Simulation summary

Crystal  Space group  System  Theory  Remark  ω_max(Γ) [cm^-1]  expt.
SnO  -  ultrathin sheet, +2% equibiaxial in-plane strain  PBEsol  without LO-TO splitting  502  -
MgSnTe2  P4/mmm, No. 123  -  PBEsol  without LO-TO splitting  140  -
Pb3ZrTi2O9  Cmm2, No. 35  external pressure of 5 GPa  PET-OMAD-S (machine-learned potential)  without LO-TO splitting  769  -
bromargyrite (AgBr)  -  -  AM05  without LO-TO splitting  83  highest zone-centre phonon = 79 cm⁻¹ (290 K, far-infrared reflection)
HfSiO4  F-43m, No. 216  +1% biaxial strain parallel to (001)  PBE  without LO-TO splitting  1048  unstrained HfSiO4 (I41/amd): highest zone-centre phonon = 1018 cm⁻¹ (Raman spectroscopy)
ordered In0.5Ga0.5P  P3m1, No. 156  -1.6% biaxial strain parallel to (0001)  GFN1-xTB (tight binding)  without LO-TO splitting  349  unstrained In0.5Ga0.5P (alloy, F-43m): highest zone-centre phonon = 372 cm⁻¹ (infrared transmission)
LaB6  Pm-3m, No. 221  -  r2SCAN  without LO-TO splitting  1257  highest zone-centre phonon = 1258 cm⁻¹ (A1g, highest Raman-active mode, Raman scattering)
rock-salt BaS  -  -  r2SCAN  without LO-TO splitting  148  highest zone-centre phonon = 150 cm⁻¹ (infrared reflection TO mode)
Zr7Co6  R-3m, No. 166  -  MACE-MPA-0 (machine-learned potential)  without LO-TO splitting  203  -
Sb2S3  R-3m, No. 166  -  PBE+D3(BJ)  without LO-TO splitting  288  -
wurtzite BP  -  ε = +3% along [11-20], all other strain components zero  GFN1-xTB (tight binding)  without LO-TO splitting  769  unstrained BP (zinc blende, F-43m): highest zone-centre phonon = 794 cm⁻¹ (300 K, Raman scattering)
ScIn4GaN6  C2/m  -  PBEsol  without LO-TO splitting  593  -
PbCO4  I41md  -  MACE-MPA-0 (machine-learned potential)  without LO-TO splitting  2421  -
S  P3221  -  r2SCAN  doubtful: it relaxed to a cell whose proportions differ from the given one's by over 8%; without LO-TO splitting  493  S (orthorhombic (rhombic), Fddd): highest zone-centre phonon = 477 cm⁻¹ (100 K, Raman-active Ag internal mode, Raman scattering)
CsGeI2Br  Pmmm, No. 47  +1% biaxial strain parallel to (001)  PET-OMAD-S (machine-learned potential)  without LO-TO splitting  137  -
ordered Ta0.5Nb0.5  Cmmm, No. 65  under +2.25% shear between [010] and [001]  PBEsol  without LO-TO splitting  169  -